Computed values

| Compound | Symmetry | Functional | Result | expt. |
|---|---|---|---|---|
| NaPdF3 | Pnma | HSE06 | calculated E_g^dir 3.11 eV | - |
| BiAlS3 | P21/m | HSE06 | calculated E_g^dir 2.99 eV; calculated band gap with SOC 2.29 eV | - |
| CdZn4Se5 | I-4 | HSE06 | calculated E_g^dir 2.24 eV; calculated band gap with SOC 2.10 eV | Cd0.2Zn0.8Se (alloy, zincblende, F-43m): band gap 2.37 eV (film, 300 K, spectroscopic ellipsometry) |
| Mg3CdS4 | P-43m | HSE06 | calculated E_g^dir 3.77 eV; calculated band gap with SOC 3.74 eV | - |
| BaGe2O5 | Cmce | HSE06 | calculated E_g^dir 3.97 eV; calculated band gap with SOC 3.97 eV; calculated density 6.12 g/cm3; energy above the convex hull of competing phases 59 meV atom⁻¹ | - |
| GdSn2TaV8O28 | Pc | HSE06 | calculated E_g^dir 4.11 eV | - |
| Mg5Zn2O7 | R-3m | HSE06 | calculated E_g^dir 5.08 eV; calculated density 4.59 g/cm3; energy above the convex hull of competing phases 37 meV atom⁻¹ | - |
| KTl3(SeO3)2 | C2/m | HSE06 | calculated E_g^dir 3.76 eV; calculated density 6.02 g/cm3; energy above the convex hull of competing phases 22 meV atom⁻¹ | - |